First-principles data

Formula, Space group, Case, measured, Method, Result
silica (SiO2), "P6222, #180", "(11-20) biaxial strain, ε = -1.5%", unstrained SiO2 (P6222): volume = 13.23 Å³/atom (diffraction), non-SCC DFTB (tight binding), volume 12.8 Å³ per atom
sodium chromium fluoride NaCr4F13, "I-4, #82", -, -, PBE+U, volume 11.5 Å³ per atom
stannite-type CZTSe, -, -, volume = 22.93 Å³/atom (diffraction), PBE+D3(BJ), volume 23.1 Å³ per atom
MgReSbBi, "I4/mmm, #139", 3 GPa, -, optB88-vdW, density of states within about 0.2 eV of the Fermi energy 0.791 states/eV per atom
Ga2AlNAs2, "Cm, #8", -, -, r2SCAN, density of states within about 0.2 eV of the Fermi energy 0.017 states/eV per atom
B2 nickel monoaluminide, -, "ε_[001] = +2.4%, uniaxial", -, MACE-MPA-0 (machine-learned potential), minimum optical phonon frequency ω_min at the Γ point (imaginary modes negative) 270.6 cm-1
zirconium diselenide (ZrSe2), -, 2D sheet, -, PBE, ionization potential 5.62 eV
titanium niobium tantalum carbide Ti2NbTa2C5, "R3m, #160", "(0001) biaxial strain, ε = -1%", -, PBE, lattice parameter a 3.102 Å; cell parameter along the c axis 38.51 Å; D_calc 9.476 g/cm^3; average nearest-neighbor distance 2.197 Å; d_min(C–first shell) 2.172 Å; longest C bond length in the first coordination shell 2.228 Å